Compound	Space group	System	Theory	Remark	Calculated VBM–CBM gap [eV]	measured
SnSrTi2O6	Amm2	-	DFT-HSE06	-	2.74	-
Zr3HfO8	No. 25	-	DFT-PBE	-	4.13	-
B2NP	No. 187	at p = 1 GPa	DFT (LDA)	-	0.36	-
Al2ScYN4	No. 25	(001) plane strained biaxially by -3%	HSE03	-	1.47	-
ScGaO3	P63/mmc	+1.2% biaxial strain in the (11-20) plane	DFT-HSE06	-	4.61	-
PtSn2S5Se	No. 156	uniaxial strain ∥ [0001]: +1%, transverse dimensions constant	HSE06@PBE	-	1.17	-
Ge2SSe	P21/m	+2.4% biaxial strain in the (001) plane	HSE06@PBE	-	1.67	unstrained Ge2SSe (alloy, Pnma): band gap = 1.28 eV (optical absorption)
InNbYC	No. 186	in the ScNbInC lattice	DFT-PBE	-	0.00	-
Sn2PbBaO6	No. 123	-	DFT-PBE	-	0.76	-
CdBr2	-	sheet	PBE+D3(BJ)	-	3.26	-
GeSiO4	No. 109	-	HSE06@PBE	-	5.32	-
CdY2O4	No. 139	at p = 4 GPa	PW91	doubtful: so small a gap may close between the k-points	0.08	-
AlPt	No. 156	-	DFT-PBE	-	0.00	AlPt (cubic chiral B20 (FeSi type), P213): band gap = 0 eV (metallic, no gap)
Hf2PbCaO6	No. 38	-	HSE06@PBE	-	4.46	-
GaCuSiO4	No. 9	-	PBE+U	-	0.77	-
Zr3SiO8	No. 215	+1.2% uniaxial strain parallel to [110]	DFT-r2SCAN	-	4.28	-
α-PbO2-type titania	-	-3% uniaxial strain parallel to [010]	DFT-PBE	-	2.48	TiO2 (Pbcn): optical gap = 3.18 eV (nanostructure, roughly, taken as an indirect gap, at an unstated temperature, by EELS and diffuse reflectance, on a nanocrystalline powder)
AlGa	No. 8	under +6.75% shear between [001] and [010]	WC	-	0.00	-
Ti2SiSn	No. 47	in the Ti2SiGe lattice	DFT-PBEsol	-	0.00	-
scheelite-type strontium molybdate	No. 88	+1% uniaxial strain parallel to [001]	vdW-DF2	-	3.56	-
PbSr2O3	No. 71	-	DFT (LDA)	-	0.00	-
potassium metasilicate (K2SiO3)	No. 36	-	revPBE	-	4.24	-
Mg2Cd2ZnHgTe6	P1	-	PBE+D3	-	0.90	-
NbTaAg2O6	No. 148	+2% uniaxial strain parallel to [0001]	HSE06@PBE	-	3.36	-
Ti3HfSi8	No. 44	-	LDA (VWN)	-	0.00	-
Fe2STe	-	ultrathin sheet, in-plane uniaxial ε = +4.8%, ⊥ shortest lattice translation, other dimensions kept constant	WC	doubtful	0.00	-
GeZnSe2	P4mm	at 6 GPa	rev-vdW-DF2	-	0.00	-
GaVO4	Cmmm	-	GW (G0W0@PBE)	-	1.57	-
scandium tantalate (ScTaO4)	No. 115	-	HSEsol	-	3.98	-
Al3GaIn2N6	No. 8	+2.4% uniaxial strain parallel to [100]	HSE06@PBE	-	2.55	-
P2MoO8	Pnnm	-	DFT-PBE	-	1.16	-
TaWSe4	C2/m	+3% biaxial strain in the (100) plane, other dimensions held	PBE+D3(BJ)	-	0.00	-